## TaK3O8 (I-42m, #121)
HSE06@PBE results
calculated widest gap near the Fermi level: 5.516 eV
calculated gap between filled and empty levels: 5.516 eV

## MgZn2O3 (P3m1)
revPBE results
calculated widest gap near the Fermi level: 1.242 eV
calculated gap between filled and empty levels: 1.242 eV
experiment: MgZn2O3 (alloy, P63mc): band gap = 3.99 eV (film, optical transmission)